Simulation summary

compound, symmetry, system, theory, result, experiment
ZrSbSe, "Immm, No. 71", -, DFT-r2SCAN, E_f -1.08 eV atom⁻¹, -
Zn2GaAl5, "Cmcm, No. 63", -, DFT-r2SCAN, C44 26.8 GPa; C55 20.8 GPa; C66 18.9 GPa, -
KBa2AcS4, "P2/m, No. 10", -, r²SCAN+rVV10, atomic volume 31.2 Å³ per atom, -
RuPdAl2, "Fm-3m, No. 225", -, DFT-r2SCAN, absorption cross section per unit volume of a small sphere in water from 400 to 700 nm 20 μm²/μm³; absorption cross section per unit volume of a small sphere in water from 700 to 1350 nm 6.9 μm²/μm³, -
Hf2PdPtSn2, Pm, -, r²SCAN shifted to the HSE06 gap, calculated energy difference ΔE (absorption onset minus band gap) 1.05 eV; direct-transition absorption onset at α = 10 × 10⁴ cm⁻¹ 2.04 eV; α_dir(589 nm) 23 per μm; limiting efficiency of a 0.5-micrometre-thick solar cell based on the direct absorption spectrum 9.9 %, -
SrIr2As2, P3221, -, DFT-HSE06, calculated smallest direct gap 0.51 eV; calculated Eg^SOC 0.36 eV; calculated smallest direct gap including spin–orbit coupling (SOC) 0.41 eV, -
Sr3Te2Se, "Immm, No. 71", -, r²SCAN+rVV10 shifted to the HSE06 gap, calculated energy difference ΔE (absorption onset minus band gap) 0.71 eV; direct-transition absorption onset at α = 10 × 10⁴ cm⁻¹ 3.43 eV; α_dir(589 nm) 0.00 per μm; limiting efficiency of a 0.5-micrometre-thick solar cell based on the direct absorption spectrum 2.2 %, -
RbTl2CdCl5, "Immm, No. 71", -, r²SCAN+rVV10, electron m* (∥ c) 0.28 m₀; me*[010] 0.43 m₀; me* along a 0.54 m₀, -
PaMo5O16, "P2, No. 3", -, r²SCAN+U, atomic volume 13.4 Å³ per atom, -
KTlB2Br8, "R-3, No. 148", -, r²SCAN shifted to the HSE06 gap + SOC, refractive index in the long-wavelength limit 1.87; ε_inf 3.49; n(589 nm) 1.91; zero-frequency electronic birefringence Δn(0) 0.005; birefringence at a wavelength of 589 nm 0.007; Vd 29, -
Tl3Sr2NpSe6, "C2/m, No. 12", -, r²SCAN+rVV10, dNN(Np–Se) 2.76 angstrom; dNN(Sr–Se) 3.08 angstrom; dNN(Tl–Se) 3.20 angstrom, -
Ti2Nb2Co, "I4/mmm, No. 139", -, DFT-r2SCAN, "unscreened Drude plasma energy 4.42 eV; minimum principal-axis bare plasma energy ħω_p,min 2.41 eV; ħω of the lowest plasmon 12.56 eV; −ε′/ε″ (633 nm) 0.32; solar-weighted absorptance of an optically thick sample 35 %; visible transmittance T_vis at a film thickness of 10 nm 18 %", -
Sr2PtCu, "Amm2, No. 38", -, DFT-r2SCAN, calculated band gap 0.00 eV, -
MgZnNi4O8, "C2/m, No. 12", -, r²SCAN+U, E_f -1.37 eV atom⁻¹, -
MgO, "Ibam, No. 72", -, DFT-r2SCAN, band-gap shift per unit pressure 31.8 meV/GPa; calculated change in band gap per unit volumetric strain -3.98 eV; calculated hydrostatic deformation potential of the lowest direct gap (dE/d ln V) -3.98 eV; bulk modulus 125 GPa, MgO (Fm-3m): bulk modulus 163.1 GPa (experimental value quoted from Sinogeikin and Bass)
K2PrInI6, "R3, No. 146", -, r²SCAN+rVV10, Bader volume averaged over K sites 23.2 Å^3; Bader volume averaged over Pr sites 21.8 Å^3; Bader volume averaged over In sites 32.0 Å^3; Bader volume averaged over I sites 57.2 Å^3, -
Rb2BO3, "P63/mmc, No. 194", -, DFT-HSE06, calculated band gap 2.03 eV, -
K3Al2(PO4)3, "Pna21, No. 33", -, DFT-r2SCAN, E above hull 0.0 meV atom⁻¹; E_coh 5.42 eV atom⁻¹; ρ 2.44 g/cm³, -
Mg2Pt5Sn, "Pbam, No. 55", Mössbauer hyperfine parameters of 119Sn, DFT-r2SCAN, isomeric shift of Sn referred to CaSnO3 or SnO2 1.24 mm/s; quadrupole splitting ΔEQ of Sn -0.64 mm/s; electric field gradient Vzz at Sn 7.53 ×10²¹ V/m²; Sn quadrupolar asymmetry parameter ηQ 0.33, -
Cs3SbTe4, I-43m, -, r²SCAN+rVV10, valence-band separation Ev1 − Ev2 0.00 eV, -
Ba3CaGe2O8, P-3m1, -, DFT-r2SCAN, me* 0.43 m₀, -
YCu3Zn2, P6/mmm, -, DFT-r2SCAN, "unscreened Drude plasma energy 5.96 eV; minimum principal-axis bare plasma energy ħω_p,min 5.15 eV; ħω of the lowest plasmon 12.38 eV; −ε′/ε″ (633 nm) 1.6; solar-weighted absorptance of an optically thick sample 27 %; visible transmittance T_vis at a film thickness of 10 nm 47 %", -
VRu2Rh8, "C2/m, No. 12", -, DFT-r2SCAN, "unscreened Drude plasma energy 4.53 eV; minimum principal-axis bare plasma energy ħω_p,min 4.22 eV; ħω of the lowest plasmon 9.39 eV; −ε′/ε″ (633 nm) 0.75; solar-weighted absorptance of an optically thick sample 20 %; visible transmittance T_vis at a film thickness of 10 nm 8 %", -
HfAuZn3, Pnma, -, DFT-r2SCAN, electronic density of states N(EF) with SO coupling 0.38 per eV per atom, -